DFT results

A15 Ta3Sn, under uniaxial strain of -0.5% in the [111] direction; PET-OMAD-S (machine-learned potential); volume: 18.1 Å³/atom; vs experiment: unstrained Ta3Sn (Pm-3n): volume = 18.36 Å³/atom (diffraction)
HfPt2Ge3 in #6; HSE03; volume: 19.1 Å³/atom
Au4Cu in #139; WC; volume: 16.0 Å³/atom
TlPF6 in R-3m; PET-MAD-S 1.6 (machine-learned potential); volume: 14.8 Å³/atom; vs experiment: TlPF6 (Pa-3): volume = 15.64 Å³/atom (diffraction)
CrAu8 in I4/mmm; DFT (r2SCAN); volume: 17.3 Å³/atom
Li2ZnGeS2Se2 in #5; MS-PBEl; volume: 21.8 Å³/atom
Zn4S3Te in #160, under uniaxial strain of -4.5% in the [0001] direction; DFT (LDA); volume: 20.2 Å³/atom
CuAl2 in #63; DFT-PBEsol; volume: 14.2 Å³/atom; vs experiment: CuAl2 (I4/mcm): volume = 14.96 Å³/atom (diffraction)
Ta2MoAu in #225; sX-LDA; volume: 16.6 Å³/atom
Ti2Se3Te in #187; rVV10; volume: 24.1 Å³/atom
PbTe in #194, under uniaxial strain of -1.6% in the [11-20] direction; GFN1-xTB (tight binding); volume: 30.0 Å³/atom; vs experiment: unstrained PbTe (Fm-3m): volume = 33.61 Å³/atom (298 K, diffraction)
Zr2TiCu in #123, (100)-plane biaxial strain: +1%; SevenNet-0 (machine-learned potential); volume: 19.2 Å³/atom